strontium cerium vanadium oxide SrCeV2O8 (I-4m2)
functional: hybrid DFT (HSE06)
theoretical band gap Eg: 3.07 eV

SmTeBr (Pnma)
functional: DFT (r2SCAN)
density ρ: 6.94 g/cm3
energy relative to competing phases: 50 meV/atom

silver magnesium selenide Ag2MgSe2 (P-3m1)
functional: DFT (r2SCAN)
max(⟨me*⟩, ⟨mh*⟩): 0.56 m_e

scandium rhodium oxide ScRhO3 (R-3)
functional: r²SCAN+rVV10
theoretical band gap Eg: 1.88 eV

NiGeS (Pca2_1)
functional: DFT (r2SCAN)
density ρ: 6.11 g/cm3
energy relative to competing phases: -48 meV/atom
cohesion energy: 4.24 eV atom⁻¹

Hg3Sb2F12 (P-1)
functional: hybrid DFT (HSE06)
theoretical direct gap Eg^dir: 2.87 eV

lithium iridium selenide LiIrSe2 (P-3m1)
functional: hybrid DFT (HSE06)
theoretical band gap Eg: 1.68 eV

La9Pt7 (R-3)
functional: DFT (r2SCAN)
volume per atom: 27.2 A^3/atom

Zr2I3Cl (Cm)
functional: DFT (r2SCAN)
electron effective mass in the lightest direction: 0.45 m_e
electron DOS mass: 4.86 m_e
energy of the next band above the CBM at the same k-point, relative to the CBM: 0.95 eV
minimum interband spacing to the next-higher band over near-edge electron states: 0.66 eV
hole effective mass in the lightest direction: 1.01 m_e
effective hole mass mh* along the direction of largest mass: 1.75 m_e

MoRuGe (Pnma), element: Ge
functional: a learned potential, harmonic, on a structure that the potential relaxed and DFT didn't
frequency of the softest zone-centre optic mode with a machine-learning interatomic potential (negative when imaginary): 96 1/cm
highest zone-centre mode wavenumber from an ML force field neglecting LO/TO splitting: 309 1/cm
phonon ω_min over cell-doubling q (ML potential, < 0 if imaginary): 61 1/cm
largest imaginary phonon frequency from a machine-learning potential (given as negative, 0 if none): 0 1/cm
maximum phonon frequency (machine-learning potential): 314 1/cm
average vibrational frequency calculated with a machine-learned force field: 187 1/cm

1T-PtTe2
functional: r²SCAN, from the Fermi surface
direction-averaged plasma frequency: 4.43 eV
experiment: plasma energy 3.43 eV (in the basal plane, at 10 K, from infrared reflectivity, on a single crystal)

Sb2SiS3F4 (R3)
functional: r²SCAN+rVV10
enthalpy of formation: -1.77 eV atom⁻¹

LiBF4 (I-4)
functional: r²SCAN, of the electrons alone, at long wavelengths
n: 1.245
double refraction: 0.001

Li-Lu-Tl compound LiLuTl2 (I4/mmm)
functional: DFT (r2SCAN)
volume per atom: 23.4 A^3/atom

BaSnTeS (P4mm)
functional: r²SCAN+rVV10
density ρ: 5.00 g/cm3
cohesion energy: 4.15 eV atom⁻¹

barium lanthanum aluminum oxide BaLaAlO4 (I4mm)
functional: DFT (r2SCAN)
enthalpy of formation: -3.35 eV atom⁻¹

LiCaSBr (P4/nmm)
functional: DFT (r2SCAN)
theoretical band gap Eg: 3.22 eV

scandium hafnium zirconium nitride ScHf2ZrN4 (P4/mmm)
functional: r²SCAN, from the Fermi surface
direction-averaged plasma frequency: 7.87 eV

cesium lithium silver telluride Cs3LiAg2Te3 (Amm2)
functional: r²SCAN+rVV10
density ρ: 5.05 g/cm3
energy relative to competing phases: 20 meV/atom
cohesion energy: 2.90 eV atom⁻¹

RbAsF6 (R-3)
functional: DFT (r2SCAN)
volume per atom: 15.0 A^3/atom

TiPN3 (Cc)
functional: DFT (r2SCAN)
high-frequency dielectric constant ε∞: 5.69
lowest optical phonon frequency at Γ: 157 1/cm
highest Γ-point phonon frequency including LO–TO splitting: 1355 1/cm

Li-Y-Pb compound LiYPb (P-6m2)
functional: DFT (r2SCAN)
net spin moment: 0.00 μB/atom

LiCo2Si (Fm-3m)
functional: DFT (r2SCAN)
electrical resistivity of a square nanowire 8 nm wide at 300 K (r2SCAN): 13.0 μΩ-cm

Nb-Pd compound Nb2Pd (I4/mmm)
functional: r²SCAN, from the optical spectrum
ħω_p (Drude): 4.96 eV